Simulation summary

Within LDA, SrPdSi (001) (space group P2$_1$3) (6.5 Å film) is found to have an electronic DOS in a window of about ±0.2 eV centered on the Fermi energy of 0.543 states/eV per atom.
MgHfNiZn (110) (space group F$\bar{4}$3m) (11.1 Å film) was studied in HISS+SOC, where its electronic DOS in a window of about ±0.2 eV centered on the Fermi energy equals 0.329 states/eV per atom.
Hf4AuGeN2 (space group P-6m2) was studied in r²SCAN+SOC, where its electronic DOS in a window of about ±0.4 eV centered on the Fermi energy equals 0.364 states/eV per atom.
HfGe (001) (space group Fm$\bar{3}$m) (5.4 Å film) was studied in GGA-PBEsol, where its surface energy γ equals 1.1 J m⁻².
bismuth-I was studied in r²SCAN, where its cell volume per atom equals 37 Å³ per atom. Experiment gives Bi (R-3m) a volume of 35.07 Å³/atom (78 K, diffraction).
Within HSEsol, the (11-20) surface of C40 TaSi2 (space group P6422) (5.6 Å film) is found to have an electronic DOS in a window of about ±0.2 eV centered on the Fermi energy of 0.354 states/eV per atom.
A neutral O interstitial in NiCO5 (space group P1) (35-atom cell) was studied in r²SCAN (remark: doubtful: a missing or small moment may come from starting with too little spin, or none), where its M$_{tot}$ per cell equals 10 μ_B.
Within r²SCAN, Ba$_2$Ag$_2$AsSb (space group P$\bar{6}$m2) is found to have a unit cell dimension a of 4.755 Å and a unit-cell parameter c of 9.154 Å.
Within HISS, Li$_2$ZnSiS$_4$ (100) (space group I$\bar{4}$) (5.5 Å film) (remark: doubtful: it includes the strain energy of another functional's geometry) is found to have a surface energy γ of 0.6 J m⁻².
Within GGA-PBEsol, Se$_\text{Cl}$ in KO$_2$Cl (space group Cmcm) (1 in 8) is found to have a M$_{tot}$ per cell of 1 μ_B.
ferrous pyrophosphate (space group C2/m) was studied in r²SCAN+rVV10, where its max. atomic spin moment m$_s$ equals 3.692 μ_B.
Ga substituting for Hf in HfSi2 (space group C2/c) (1 in 10) was studied in r²SCAN, where its unit cell dimension a equals 3.658 Å, its b lattice parameter equals 14.78 Å, its unit-cell parameter c equals 3.634 Å, its mean dopant-site bond length (CN = 10) equals 2.798 Å and its change in cell volume per atom equals 1.174 %.
Within LDA, Ca$_2$GeTe$_3$ (space group Immm) is found to have a cell volume per atom of 29 Å³ per atom.
Within GFN1-xTB (tight binding), B$_6$P$_5$N (space group P$\bar{6}$2m) is found to have a hole effective mass m$_h$* harmonically averaged over directions of 0.295 mₑ and an ω$_{max}$(Γ) of the simulation cell of 1087 1/cm.
BaCu$_2$O$_2$ (space group I4$_1$/amd) was studied in HSE, where its cell volume per atom equals 17 Å³ per atom. In experiments on it, the volume is 16.48 Å³/atom (diffraction).
Cr$_\text{Mo}$ in zinc molybdate (space group P2$_1$/c) (1 in 4) was studied in HSE, where its substitution energy equals 2.4 eV.
InGaSSe (space group Pmn21) was studied in r²SCAN (remark: doubtful: it relaxed to a cell whose proportions differ from the given one's by over 8%), where its polycrystalline shear modulus in the Voigt-Reuss-Hill approximation equals 17.52 GPa, its aggregate Young's modulus Y (VRH) equals 41.88 GPa, its ν$_H$ equals 0.195, its longitudinal acoustic velocity (polycrystalline average) equals 3.067 km s⁻¹ and its speed of sound (shear waves, polycrystal) equals 1.887 km s⁻¹.
Within HSE12, a (10-10) film of VMoSi (about 12 Å thick (on the ordered crystal's own axes), with Nb for the outermost V) is found to have a WF of 4.7 eV.
Within GGA-PBEsol, Bi$_\text{Se}$ in Sr$_3$Sc$_2$Cu$_2$O$_5$Se$_2$ (space group I4/mmm) (1 in 4) is found to have a substitution energy of 2.4 eV.
yttrium(III) selenide (010) (space group C2/c) (18.0 Å film) was studied in mBEEF, where its E$_{vac}$ − E$_{CBM}$ equals 3.7 eV.
Within GGA-PBEsol, a neutral Ga vacancy (site 6 of 7) in InGa7P5As3 (space group Pm) (32-atom cell, from the pure elements) is found to have a defect formation energy of 4.0 eV.
Within r²SCAN, the (010) surface of InGaP2 (space group Pmc21) (13.9 Å film) is found to have an IP of 5.2 eV.
CsLi$_5$Bi$_2$ (space group P3m1) was studied in LDA, where its elastic modulus C$_{11}$ equals 50.29 GPa, its elastic modulus C$_{12}$ equals 11.68 GPa, its elastic modulus C$_{13}$ equals 3.40 GPa, its elastic modulus C$_{33}$ equals 36.31 GPa, its elastic modulus C$_{44}$ equals -0.06 GPa and its ω$_{max}$(Γ) of the simulation cell equals 452.7 1/cm.
PtNiCu$_3$ (010) (space group Imm2) (3.5 Å film) was studied in r²SCAN, where its surface energy γ equals 1.9 J m⁻².